Crystal & Space group & System & Functional & Remark & Result & experiment \\
\hline
CsBe₄As₃ & #123 & - & DFT (PBEsol) & - & theoretical minimum direct energy gap 0.636 eV & - \\
Ta₂MoOs & #225 & at the lattice parameters of Ta₂MoFe & DFT (PBEsol) & - & C44 148.9 GPa; VRH Poisson's ratio 0.299; aggregate compressional wave velocity VP 5.756 km s⁻¹; speed of sound (shear waves, polycrystal) 3.085 km s⁻¹; Debye temperature from elastic constants 415.4 K & - \\
Na₃AlF₆ (sodium aluminum hexafluoride) & #139 & - & TASK & doubtful & hole eff. mass (directional harmonic avg.) 6.004 m_e & - \\
ZrVS2 & Pmma & - & DFT (r2SCAN) & - & theoretical density 5.142 g/cm³; average distance from each atom to its closest neighbor 2.535 Å; a 6.593 Å; cell length b 3.418 Å; lattice parameter c 5.911 Å; average distance from the V site to its 6 nearest neighbors 2.526 Å & - \\
B2 TiRu & Pm-3m & - & DFT (r2SCAN) & - & mean atomic volume 14.5 Å3/atom & volume 14.42 Å³/atom (diffraction) \\
orthorhombic potassium metaniobate & - & at 2.5 GPa & DFT (r2SCAN) & - & mean atomic volume 12.8 Å3/atom & KNbO3 (Amm2) at ambient pressure: volume 12.94 Å³/atom (diffraction) \\
Pt₂Pb₃ & #164 & - & DFT (PBEsol) & - & C33 91.46 GPa; C44 23.09 GPa; VRH Poisson's ratio 0.405; aggregate compressional wave velocity VP 2.719 km s⁻¹; speed of sound (shear waves, polycrystal) 1.086 km s⁻¹; Debye temperature from elastic constants 127.4 K & - \\
Pb2CrReO6 & Fm-3m & - & AM05 & doubtful & DOS within ~0.2 eV of EF 0.236 states/eV per atom; spin polarisation near the Fermi level -96.78 %; largest atomic spin magnetic moment 2.262 μB & - \\